Calculations on Hg1 Mg1 Se1 Te1 (space group Pmm2, orthorhombic) with PBE yield an effective mass of electrons of 0.06 m_0.

Calculations on Au1 Ga1 O6 Zr2 (space group Pmm2, orthorhombic) (keeping the AuInZr2O6 lattice) with PBEsol yield an avg. NN distance rNN of 2.001 Å and a ⟨dNN⟩ (Ga site, 6-fold coordination) of 2.287 Å.

Calculations on Ge1 La2 O7 Si1 (space group Cm, monoclinic) with r2SCAN yield a volume of 15.3 Å3/atom.

Calculations on CdZnSi2O6 (space group R3) with PBEsol yield a ΔEf of -2.18 eV/atom.

As measured, Ga4GeO8 (C2/m) at ambient pressure has a volume of 10.84 Å³/atom (diffraction). With BLYP, we obtain for α-Ga4GeO8 (space group C2/m, monoclinic) (at 3 GPa) a volume of 11.6 Å3/atom.

Calculations on a two-dimensional structure of Pt1 Se4 Sn1 with PBE yield an electron affinity of 4.58 eV.

With LDA, we obtain for Pb6 Se3 Sn2 Te5 (space group Amm2, orthorhombic) (+1% (001) biaxial strain, out-of-plane dimension fixed) a calculated band gap of 0.00 eV.

With HSE06@PBE, we obtain for AlPO4 (space group P21) (+3% biaxial strain in the (010) plane) a calculated direct gap Eg,dir of 7.151 eV.

With PBEsol, we obtain for beta-Si3N4 ((0001) in-plane biaxial strain of -1.6%) a lattice strain perpendicular to the (0001) planes of 0.745 %.

With r2SCAN+D3(BJ), we obtain for Bi2 Ga2 In1 Sb1 (space group P3m1, trigonal) (+1.5% (0001) biaxial strain, out-of-plane dimension fixed) an electronic DOS in a window of about ±0.2 eV centered on the Fermi energy of 0.054 states/eV per atom, an E_strain of 4.672 meV per atom and an average in-plane stress (tensile positive) of 1.521 GPa.

With PBEsol, we obtain for BaIrO3 (space group Pm-3m) (remark: doubtful) a maximum local spin moment of 0.000 μ_B.

With TPSS, we obtain for Ac1 N1 (space group P6_3mc, hexagonal) ((0001) in-plane biaxial strain of +0.75%) a volume of 25.0 Å3/atom.

With PBEsol, we obtain for Hf1 N8 Si4 Zr1 (space group Pm, monoclinic) (remark: doubtful) a directional harmonic mean hole mass ⟨1/mh*⟩⁻¹ of 1.943 m_0.

Calculations on C2 Ge1 Si4 Sn1 (space group Pm, monoclinic) ((100) in-plane biaxial strain of +4.5%) with GFN1-xTB (tight binding) yield a volume of 17.4 Å3/atom.

With PBE, we obtain for Ga1 Pb1 (space group I-4m2, tetragonal) a ΔEf of 0.17 eV/atom.

With PBE+D3(BJ), we obtain for Pt1 S4 Sn1 (space group P2/m, monoclinic) ((001) in-plane biaxial strain of -1.5%) a maximum first-shell Sn–neighbour separation r_max of 2.570 Å and a lattice strain perpendicular to the (001) planes of 0.669 %.

Calculations on Mo1 S4 Sn1 (space group P-6m2, hexagonal) with r2SCAN+D3(BJ) yield a ρ_calc of 4.729 g/cm3, an avg. NN distance rNN of 2.497 Å, a cell length a of 3.375 Å, a c lattice constant of 12.21 Å and a ⟨dNN⟩ (Sn site, 6-fold coordination) of 2.538 Å.

Calculations on K1 Nb1 S2 (space group P6_3/mmc, hexagonal) with PBEsol (remark: without LO-TO splitting) yield a highest-frequency Γ mode without LO–TO splitting of 414 1/cm.

In experiments on Cl4 Zr1 (P2/c), the volume is 27.82 Å³/atom (diffraction). With PET-OMAD-S+D3(BJ) (machine-learned potential), we obtain for Cl4 Zr1 (space group P2/c, monoclinic) a volume of 25.6 Å3/atom.

Calculations on Zr2Mo5CrN8 (space group P2/m) (+2.4% biaxial strain in the (001) plane) with PBEsol (remark: doubtful) yield a net spin moment of 0.06 μ_B/atom.

Calculations on Ba1 In2 (space group P4/nmm, tetragonal) (under uniaxial strain of -4.5% in the [110] direction) with PBEsol yield a volume of 32.3 Å3/atom.

As measured, O2 Ti1 (rutile, P42/mnm) has a formation enthalpy of -944 kJ/mol, or -3.261 eV/atom (298 K). With r2SCAN, we obtain for O2 Ti1 (space group P3_221, trigonal) (remark: doubtful: it includes the strain energy of another functional's geometry) a ΔEf of -3.20 eV/atom.

In the lab, unstrained Li2TiO3 (C2/c) shows a volume of 8.86 Å³/atom (diffraction). With PBE, we obtain for beta-Li2TiO3 (space group C2/c, monoclinic) ((100) in-plane biaxial strain of -1%) a volume of 8.9 Å3/atom.

Calculations on Cd1 Mg2 S5 Zn2 (space group R3m, rhombohedral) with MACE-MPA-0 (machine-learned potential) yield a volume of 22.6 Å3/atom.

Calculations on K2 Te3 (space group Pnma, orthorhombic) (sheared by +3.6% between the [010] and [001] axes) with PBE+D3(BJ) yield a calculated band gap of 0.49 eV.

With PET-OMat-S (machine-learned potential), we obtain for Al8 Cu1 Ni6 Pt1 (space group Pmmm, orthorhombic) a volume of 12.5 Å3/atom.

Calculations on K1 Na1 Pt4 S3 Se3 (space group Cm, monoclinic) ((001) in-plane biaxial strain of +0.8%) with PBE yield a maximum first-shell Na–neighbour separation r_max of 3.149 Å and a lattice strain perpendicular to the (001) planes of -0.834 %.

Calculations on a sheet of TiZrBi2Br2 with LDA (VWN) (remark: doubtful) yield an electronic DOS in a window of about ±0.2 eV centered on the Fermi energy of 0.618 states/eV per atom.

In experiments on Cs2PtI6 (Fm-3m), the optical gap is 1.3 eV (powder, UV-vis-NIR with integrating sphere). With HSE06, we obtain for vacancy-ordered double perovskite Cs2PtI6 a calculated band gap of 1.19 eV.

With PET-OMat-S (machine-learned potential), we obtain for N5 Nb4 Ta1 (space group C2/m, monoclinic) a ΔEf of -0.95 eV/atom.

Calculations on Cd2 Hg1 Te3 (space group C222, orthorhombic) with Stillinger-Weber (force field) yield a volume of 33.9 Å3/atom.

With r2SCAN, we obtain for Cd1 Mg1 Se3 Zn1 (space group P3m1, trigonal) a directional harmonic mean hole mass ⟨1/mh*⟩⁻¹ of 0.381 m_0.